{"compound": "La2ScHf", "space_group": "Pmm2", "method": "DFT (LDA)", "volume [Å³ per atom]": 26.3}
{"compound": "PtPdSe2S2", "space_group": "P2_1", "method": "DFT (LDA)", "remark": "doubtful: it relaxed to a cell whose proportions differ from the given one's by over 8%", "volume [Å³ per atom]": 18.9}
{"compound": "CoNiSi4", "space_group": "C2/m", "system": "-4.5% biaxial strain in the (010) plane", "method": "GFN1-xTB (tight binding)", "volume [Å³ per atom]": 13.6}
{"compound": "ErGd2Ni11B4", "space_group": "P6/mmm", "method": "PBE+U", "volume [Å³ per atom]": 12.0}
{"compound": "MgZn3O4", "space_group": "I-42m", "system": "-1.5% biaxial strain in the (001) plane", "method": "DFT-PBEsol", "volume [Å³ per atom]": 11.7}
{"compound": "ZrSiO4 (zirconium orthosilicate)", "space_group": "Cmmm", "method": "PBE+U", "volume [Å³ per atom]": 10.5, "experiment": "ZrSiO4 (I41/amd): volume = 10.97 Å³/atom (diffraction)"}
{"compound": "Ru4Pt2NiAl7", "space_group": "P4mm", "system": "-0.8% uniaxial strain along [110]", "method": "DFT-PBEsol", "volume [Å³ per atom]": 13.2}
{"compound": "Ga3AlO6", "space_group": "Cm", "system": "-0.8% biaxial strain in the (100) plane", "method": "MACE-MPA-0 (machine-learned potential)", "volume [Å³ per atom]": 10.6}
{"compound": "SbB7N8", "space_group": "Cm", "system": "+0.75% uniaxial strain along [010]", "method": "GFN1-xTB (tight binding)", "volume [Å³ per atom]": 11.0}
{"compound": "SiGeO4", "space_group": "Cmmm", "system": "+1.5% uniaxial strain along [001]", "method": "DFT-PBE", "volume [Å³ per atom]": 8.9}
{"compound": "TiSiO4", "space_group": "F-43m", "method": "SevenNet-l3i5 (machine-learned potential)", "volume [Å³ per atom]": 21.0}
{"compound": "Hf2ZrTiO8", "space_group": "Pm", "method": "SevenNet-l3i5 (machine-learned potential)", "volume [Å³ per atom]": 11.5}
{"compound": "PtNiGeSi", "space_group": "Pm", "system": "-2% biaxial strain in the (100) plane", "method": "PET-OMat-S (machine-learned potential)", "volume [Å³ per atom]": 14.2}
{"compound": "AsF5 (arsenic pentafluoride)", "space_group": "I4/m", "method": "SevenNet-l3i5+D3(BJ) (machine-learned potential)", "volume [Å³ per atom]": 14.0, "experiment": "AsF5 (P63/mmc): volume = 15.42 Å³/atom (diffraction)"}
{"compound": "CaTaFe4", "space_group": "F-43m", "method": "DFT-PBEsol", "volume [Å³ per atom]": 13.8}
{"compound": "In2BAlAs4", "space_group": "P3m1", "method": "DFT-PBEsol", "volume [Å³ per atom]": 23.1}
{"compound": "LaScO3 (lanthanum scandate)", "space_group": "P3m1", "system": "at 4.5 GPa", "method": "DFT-PBEsol", "volume [Å³ per atom]": 13.1, "experiment": "LaScO3 (Pnma) at ambient pressure: volume = 13.31 Å³/atom (diffraction)"}
{"compound": "α-stannous oxide", "system": "-3.6% biaxial strain in the (001) plane", "method": "PBE+D3(BJ)", "volume [Å³ per atom]": 16.6, "experiment": "unstrained SnO (P4/nmm): volume = 17.48 Å³/atom (diffraction)"}
{"compound": "In2Al3As4Sb", "space_group": "R3m", "system": "-0.8% uniaxial strain along [11-20]", "method": "MACE-MPA-0 (machine-learned potential)", "volume [Å³ per atom]": 26.8}
{"compound": "matlockite-type BaFI", "space_group": "P4/nmm", "method": "DFT-PBEsol", "volume [Å³ per atom]": 27.7, "experiment": "volume = 28.74 Å³/atom (diffraction)"}
{"compound": "InTaSe4", "space_group": "P-6m2", "system": "at 1 GPa", "method": "r²SCAN+D3(BJ)", "volume [Å³ per atom]": 23.0}
{"compound": "BaSnTi2O6", "space_group": "Pmm2", "method": "DFT-PBEsol", "volume [Å³ per atom]": 13.0}
{"compound": "Mn2FeCo", "space_group": "Pmmm", "system": "+0.5% biaxial strain in the (001) plane", "method": "SevenNet-l3i5 (machine-learned potential)", "remark": "doubtful: it relaxed to a cell whose proportions differ from the given one's by over 8%", "volume [Å³ per atom]": 10.7}
{"compound": "InAl3N3As", "space_group": "P3m1", "system": "+2% biaxial strain in the (0001) plane", "method": "DFT-PBEsol", "volume [Å³ per atom]": 14.6}
{"compound": "Mn2FeNi3", "space_group": "Pmmm", "system": "-2% uniaxial strain along [100]", "method": "DFT-PBEsol", "volume [Å³ per atom]": 10.4}
{"compound": "In3Ga3P2As4", "space_group": "Pm", "method": "vdW-DF", "volume [Å³ per atom]": 27.4}
{"compound": "perovskite potassium trifluorozincate", "system": "-1.5% uniaxial strain along [001]", "method": "PET-OMat-S (machine-learned potential)", "volume [Å³ per atom]": 14.0, "experiment": "unstrained KZnF3 (Pm-3m): volume = 13.29 Å³/atom (diffraction)"}
{"compound": "Ba2MnCdO4", "space_group": "P4/mmm", "system": "-1.2% biaxial strain in the (001) plane", "method": "MACE-MPA-0 (machine-learned potential)", "volume [Å³ per atom]": 18.5}
{"compound": "L11 NiCu", "space_group": "R-3m", "system": "+1.5% uniaxial strain along [0001]", "method": "DFT-PBEsol", "volume [Å³ per atom]": 10.9}
{"compound": "Rb2AgInF6", "space_group": "Fm-3m", "method": "MACE-MPA-0+D3(BJ) (machine-learned potential)", "volume [Å³ per atom]": 18.5}
{"compound": "cubic barium fluoride", "method": "PBE+D3", "volume [Å³ per atom]": 20.2, "experiment": "volume = 19.86 Å³/atom (diffraction)"}
{"compound": "TiMoIr4", "space_group": "F-43m", "method": "PET-OMat-S (machine-learned potential)", "volume [Å³ per atom]": 15.8}